DFT results

Crystal  Symmetry  Case  measured  Theory  Remark  Result
In2GaAl2As5  R3m  (11-20) surface, 6.2 Å film  -  PET-OMat-S (machine-learned potential)  -  surface energy 0.6 J/m²
orthorhombic CoCuGe2(100) surface  Pmn2_1, #31  3.5 Å thick film  -  DFT (PBE)  -  mean distance to the nearest neighbour 2.390 Å; distance between the film's outermost nuclei 2.599 Å; shortest distance between two atoms 2.390 Å
CsGaS2-mC16  C2/c  neutral S vacancy, 32-atom cell, from the pure elements  -  DFT (PBE)  -  defect formation energy 2.3 eV
orthorhombic TaNbN2  Imm2, #44  -  -  DFT (PBE)  -  energy of formation -1.1 eV per atom
C3Si5  R3m  (11-20) surface, 7.9 Å film  -  DFT (r2SCAN)  -  density of states within about 0.2 eV of the Fermi level 0.262 states/eV per atom
orthorhombic TiNiSi2(100) surface  Pmmn, #59  7.7 Å thick film  -  DFT-LDA  doubtful: it includes the strain energy of another functional's geometry  surface energy 1.6 J/m²
cubic Na3Bi(110) surface  -  10.8 Å thick film  -  DFT (r2SCAN)  -  ionization potential 3.3 eV
orthorhombic GeS  Pnma, #62  atomically thin sheet, N = 3 layers  GeS (Pnma): band gap = 1.6 eV (nanostructure, 60 layers, absorption edge)  vdW-DF-cx  -  calculated band gap 1.3 eV
tetragonal VNbO4(100) surface  P-42_1m, #113  9.4 Å thick film  -  MACE-MPA-0 (machine-learned potential)  -  surface energy 0.9 J/m²
cubic Co  Fm-3m, #225  -  Co (cubic close-packed (fcc), nanocrystalline, Fm-3m): ordered moment = 1.8 μB (film, 21.6 nm, for Co, 300 K, SQUID magnetometry)  DFT-LDA  -  density of states within about 0.2 eV of the Fermi level 1.250 states/eV per atom; mean Fermi velocity 3.476 10⁵ m/s; spin polarisation near the Fermi level -63.90 %; largest spin moment on one atom 1.511 μB
monoclinic In2Ga2As3Sb  Pm, #6  neutral Ga antisite on the As site (Ga_As) (site 3 of 3), 32-site supercell, all Δμ = 0 relative to the elemental phases  -  DFT (PBEsol)  doubtful: it includes the strain energy of another functional's geometry  defect formation energy 1.6 eV
monoclinic GdYBr6  C2, #5  -  -  PBE+D3(BJ)  -  mean spacing of the layers 6.363 Å
HfZrNbTe6  -  I dopant on a Te site (I_Te) (next to 1 Hf and 2 Zr) in a sheet, site fraction 1/18  -  DFT (PBE)  doubtful  density of states within about 0.4 eV of the Fermi level 0.506 states/eV per atom
TlPbI3  Cmcm  (110) surface, 4.4 Å film  -  DFT (r2SCAN)  -  electron affinity 4.4 eV
Li2CuP  P63/mmc  Pb substituting for Li, 1 in 16  -  DFT (PBE)  -  substitution energy 2.9 eV
orthorhombic TaWMo  Fmm2, #42  -  -  EAM (force field)  -  volume 16 Å³ per atom
Li2AuP  P63/mmc  (0001) surface, 15.6 Å film  -  DFT-LDA  -  calculated band gap 0.0 eV
zinc-blende CdTe  F-43m  (110) surface, 7.0 Å film  CdTe (cubic, F-43m): electron affinity = 4.28 eV  PW91  -  electron affinity 3.7 eV
2H-TaS2  P6_3/mmc, #194  atomically thin sheet, N = 3 layers  -  DFT-LDA  -  density of states within about 0.2 eV of the Fermi level 0.720 states/eV per atom
orthorhombic GaAl2N3(010) surface  Imm2, #44  14.1 Å thick film  -  HSE06@PBE  -  ionization potential 6.6 eV
monoclinic BaN2  C2/c, #15  -  formation enthalpy = -172 kJ/mol  DFT (r2SCAN)  -  energy of formation -0.7 eV per atom
β-AlGaO3  C2/m, #12  -  -  DFT (PBE)  -  mean distance from Ga to its 4 nearest neighbours 1.990 Å; mean distance from Al to its 4 nearest neighbours 1.787 Å
L12 AuAg3  Pm-3m  -  -  PBE+D4  -  density of states within about 0.2 eV of the Fermi level 0.272 states/eV per atom
chalcopyrite CuGaS2  I-42d, #122  -  -  WC  doubtful: it includes the strain energy of another functional's geometry  energy of formation -0.6 eV per atom